NbOs2Al in Fm-3m
functional: PBE
lowest optical phonon at the zone centre (negative if imaginary): 185.5 cm⁻¹

Pt3Pd2Ni3Si4 in Pm, +1.5% uniaxial strain along [001]
functional: PBEsol
calculated band gap: 0.0 eV

ordered Hf0.5Zr0.5Se2 in P-3m1, +2% biaxial strain in the (0001) plane, other dimensions held
functional: PBE+D3(BJ)
mean distance to the nearest neighbour: 2.692 Å
shortest distance from Se to its first shell of neighbours: 2.688 Å
longest distance from Se to its first shell of neighbours: 2.697 Å

ordered WS0.5Se1.5 in P3m1
functional: rev-vdW-DF2
volume: 20 Å³ per atom

CaMgSi2O6 diopside, +1% biaxial strain in the (001) plane
functional: LDA
volume: 11 Å³ per atom
lab value: unstrained CaMgSi2O6 (C2/c): volume 10.93 Å³/atom (10 K, diffraction)

NiBr2 in P-3m1, started as octahedral (1T)
functional: LDA (VWN)
remark: doubtful: it includes the strain energy of another functional's geometry
energy relative to the P42/mnm structure: 0.610 meV/atom

AgBiO2 in P4mm
functional: optB88-vdW
formation energy: -0.8 eV per atom

MgSnGe2O4 in Cm
functional: LDA
remark: doubtful
hole mass (harmonic mean over directions): 1.256 m_e

SrMnSi in P4/nmm
functional: r²SCAN
density of states within about 0.2 eV of the Fermi level: 0.518 states/eV per atom
spin polarisation near the Fermi level: -31.69 %
largest spin moment on one atom: 2.544 μB

Sc8InGaAl2N12 in P-1, -3% biaxial strain in the (001) plane
functional: r²SCAN
lowest optical phonon at the zone centre (negative if imaginary): 141.6 cm⁻¹

Sr3CdIrO6 in R-3c, -1.6% biaxial strain in the (0001) plane
functional: LDA
lattice constant a: 9.259 Å
lattice constant c: 11.71 Å
density: 7.607 g/cm³
mean distance to the nearest neighbour: 2.151 Å
shortest distance from O to its first shell of neighbours: 1.996 Å
longest distance from O to its first shell of neighbours: 1.996 Å
lab value: unstrained Sr3CdIrO6 (R-3c): a = 9.657 Å (powder)

Na6MnTe4 in P63mc, no spin
functional: RPBE
remark: doubtful: it includes the strain energy of another functional's geometry
energy relative to the ferromagnetic start: 3377 meV per Mn atom

WO3 in Pm-3m, +1.6% uniaxial strain along [001]
functional: LAK
energy relative to the unstrained cell: 6.415 meV/atom
uniaxial stress, positive in tension: 9.373 GPa

Al4Br7 in R-3m
functional: r²SCAN
calculated band gap: 2.7 eV

Mo2S3Se in C2/m
functional: LDA
hole mass (harmonic mean over directions): 0.766 m_e

CaH2GeO4 in I-42d
functional: vdW-DF-cx
hole mass (harmonic mean over directions): 2.658 m_e

YIn4N5 in I4/m
functional: LDA
electron effective mass: 0.10 electron masses

RhCo3 in P-6m2, at 20 GPa
functional: PBEsol
magnetic moment: 0.0 μB per atom

CsCl-type AlRu
functional: PBEsol
density of states within about 0.2 eV of the Fermi level: 0.778 states/eV per atom
mean Fermi velocity: 5.671 10⁵ m/s
melting point: 2522 K
lab value: melting point 2300 K (CsCl type)

LaTiNSe2 in I2_12_12_1
functional: PBE
calculated band gap: 0.0 eV

Ni in Fm-3m, +1.6% uniaxial strain along [001]
functional: LDA
density of states within about 0.2 eV of the Fermi level: 1.698 states/eV per atom
mean Fermi velocity: 2.788 10⁵ m/s
spin polarisation near the Fermi level: -78.95 %
largest spin moment on one atom: 0.640 μB
lab value: unstrained Ni (fcc, Fm-3m): ordered moment 0.6 μB (for Ni, 0 K, neutron diffraction)

ordered In0.25Ga0.75Te in P3m1
functional: HSE06@PBE
calculated smallest direct gap: 0.797 eV

Ga2GeSiO7 in Cm
functional: PBE
calculated band gap: 2.5 eV

ordered Hf0.5Ti0.5Si in Pmmm
functional: PET-OMat-S (machine-learned potential)
volume: 16 Å³ per atom

LaAlO3 in P3m1
functional: PBEsol
remark: doubtful: the cell is unstable against strain in DFT
elastic constant C11: 149.5 GPa
elastic constant C12: 160.5 GPa
elastic constant C13: 67.94 GPa
elastic constant C33: 89.90 GPa
elastic constant C44: 30.12 GPa

SrCd2As2 in P-3m1, +1% uniaxial strain along [1-100]
functional: r²SCANh
calculated smallest direct gap: 1.196 eV

InSbSeTe2 in R3m
functional: HSE06
remark: doubtful: the step to a band edge, which was taken from another method's bands, may not hold here
calculated band gap: 0.3 eV

ordered Sc0.25In0.25Al0.25Ga0.25N in Imma, +1.6% biaxial strain in the (010) plane
functional: PBEsol
longest distance from In to its first shell of neighbours: 2.297 Å
strain normal to the (010) plane: -0.808 %

ordered Sc0.2In0.4Al0.4N in R3m
functional: PBEsol
formation energy: -0.9 eV per atom

Cd5Hg3Te8 in Cm
functional: PET-MAD-S 1.6 (machine-learned potential)
remark: without LO-TO splitting
highest zone-center phonon: 151 cm⁻¹

CsBiO3 in Pm-3m
functional: PW91
remark: doubtful
density of states within about 0.2 eV of the Fermi level: 0.657 states/eV per atom

B2 AuMg in Pm-3m, +2.4% uniaxial strain along [001]
functional: PBE
remark: without LO-TO splitting
highest zone-center phonon: 189 cm⁻¹